formula & symmetry & system & method & remark & result & experimental value \\
\hline
PdNi$_3$Ga$_3$Al & R3 & neutral C in an interstitial position (C$_{i}$), 32-atom cell & PBEsol & - & mean density of states in a window of roughly ±0.4 eV centred on E$_F$ 0.261 states/eV per atom & - \\
MnB2SnO6 & R-3 & Ni substituting for B, 1 in 8 & r²SCAN+rVV10 & - & total magnetization of the cell 21 Bohr magnetons; maximum local spin moment 4.420 Bohr magnetons & - \\
LaCu$_3$S$_3$ & R$\bar{3}$ & Sc dopant on a La site (Sc$_{La}$), 1 in 4 & WC & - & theoretical largest gap near E$_F$ 1.200 eV; theoretical E$_{gap}$ (HOMO-LUMO) 1.200 eV & - \\
Pt2CuGa & Fmmm & - & SG4 & - & theoretical bandgap 0.00 eV & - \\
HgZn4Te5 & I-4m2 & (100) surface, 4.4 Å film & PBEsol & - & ionization potential 5.12 eV & - \\
ScAgP$_2$O$_7$ & C2 & neutral Cu in an interstitial position (Cu$_{i}$), 33-atom cell, from the pure elements & MACE-MPA-0+D3(BJ) (machine-learned potential) & - & E$_{form}$ 2.35 eV & - \\
Ir4Bi4TeS3 & R3 & - & r2SCAN & - & enthalpy of formation -0.29 eV per atom & - \\
CuSnSbSe$_3$ & P2$_1$/m & neutral Sb vacancy (V$_{Sb}$), 24-atom cell & SCAN+rVV10 & - & theoretical E$_{gap}$ (HOMO-LUMO) 0.000 eV & - \\
MgCu2O3 & Pmmn & Ga substituting for Mg, 1 in 8 & r2SCAN & - & mean density of states in a window of roughly ±0.4 eV centred on E$_F$ 0.393 states/eV per atom & - \\
Cu$_6$SnO$_8$ & Fm$\bar{3}$m & neutral Cu vacancy (V$_{Cu}$), 30-atom cell & PBEsol+D3(BJ) & - & mean density of states in a window of roughly ±0.4 eV centred on E$_F$ 0.431 states/eV per atom & - \\
SbAsO3 & - & neutral As-on-Sb antisite in a sheet, 30-atom cell & HSE06 & - & vertical distance between the top and bottom atoms 4.106 Å; average nearest-neighbor outward relaxation at the defect site -0.084 Å; largest displacement magnitude among host-lattice atoms 0.137 Å & - \\
Ti$_5$Ru$_4$Ga & P4/mmm & - & PBEsol & - & enthalpy of formation -0.68 eV per atom & - \\
BiAlO$_3$(100) slab & Pnma & 5.4 Å film & BEEF-vdW & - & ionization potential 5.35 eV & - \\
ZrNiCuSi$_2$ & I$\bar{4}$m2 & - & SevenNet-l3i5 (machine-learned potential) & - & elastic stiffness c44 59.40 GPa; VRH Poisson's ratio 0.350; longitudinal sound speed in the polycrystalline material 6.064 km s⁻¹; isotropic aggregate V$_S$ 2.916 km s⁻¹; Debye temperature Θ$_D$ from the average sound velocity 403.5 K & - \\
Y$_3$Cu$_4$Ga$_4$ & Immm & - & PET-MAD-S 1.6 (machine-learned potential) & - & bulk elastic modulus 84 GPa & - \\
ordered MoSe$_{0.5}$Te$_{1.5}$ & Cm & - & LDA & - & effective mass of electrons 0.58 m_e & - \\
ordered GaTe$_{0.5}$Se$_{0.5}$ & P3m1 & - & rev-vdW-DF2 & - & hole conductivity effective mass (directional harmonic mean) 0.193 m_e & - \\
Hf2Ta3 & C2/m & - & PET-OMat-S (machine-learned potential) & - & bulk elastic modulus 135 GPa & - \\
Y$_3$Rh$_2$NiIn$_3$(10$\bar{1}$0) slab & P$\bar{6}$2m & 12.8 Å film & r2SCAN & - & mean nearest-neighbour (NN) spacing 2.767 Å; film thickness (nucleus to nucleus) 11.34 Å; shortest interatomic distance d$_{min}$ 2.656 Å & - \\
Ga$_2$AlAs$_2$Sb & Imm2 & - & r2SCAN & - & bulk elastic modulus 66 GPa & - \\
K$_3$Na$_3$Nb$_8$P$_5$O$_{35}$ & R32 & Cl dopant on an O site (Cl$_{O}$) (site 6 of 7), 1 in 35 & PBEsol & - & lattice parameter a 9.026 Å; length of lattice vector c 31.06 Å; mean separation between the doped site and its nearest neighbour (NN) 2.073 Å; lattice volume change on a per-atom basis 2.577 % & - \\
Ag3Zn3Al & P63/m & (0001) surface, 11.1 Å film & r2SCAN & - & mean nearest-neighbour (NN) spacing 2.743 Å; film thickness (nucleus to nucleus) 9.164 Å; shortest interatomic distance d$_{min}$ 2.717 Å & - \\
rock salt PbTe & - & - & r²SCAN+rVV10 & doubtful: it includes the strain energy of another functional's geometry & enthalpy of formation -0.50 eV per atom & formation enthalpy -70.6 kJ/mol (at 298 K) \\
Hf2Ni2Sn & P42/mnm & (100) surface, 14.0 Å film & PBEsol & - & work function φ 3.90 eV & - \\
FePt$_2$Ni$_2$(11$\bar{2}$0) slab & R3m & 6.6 Å film & r2SCAN & - & work function φ 4.62 eV & - \\
AlNbC$_2$ & R$\bar{3}$m & - & PET-OMat-S (machine-learned potential) & - & V/N 10.7 Å3/atom & - \\
ordered Ge$_{0.25}$Si$_{0.75}$ & I$\bar{4}$2d & - & HSEsol+SOC & - & theoretical bandgap 1.00 eV & - \\
Ta6W5Ru & Immm & (001) surface, 6.8 Å film & r2SCAN & - & surface energy per unit area 3.38 J m⁻² & - \\
Li$_4$BaAs$_2$(10$\bar{1}$1) slab & R$\bar{3}$m & 11.4 Å film & r2SCAN & - & surface energy per unit area 0.52 J m⁻² & - \\
NbPd$_{14}$Zn & P4/mmm & neutral Pd vacancy (V$_{Pd}$) (site 3 of 5), 32-atom cell, from the pure elements & HSE06 & doubtful: it includes the strain energy of another functional's geometry & E$_{form}$ 1.58 eV & - \\
Ti$_6$CSb$_2$(111) slab & Fm$\bar{3}$m & 14.3 Å film & HSE06 & - & work function φ 4.09 eV & - \\
rock-salt ScSe & Fm-3m & (110) surface, 21.0 Å film & LDA & - & mean density of states in a window of roughly ±0.2 eV centred on E$_F$ 0.665 states/eV per atom & - \\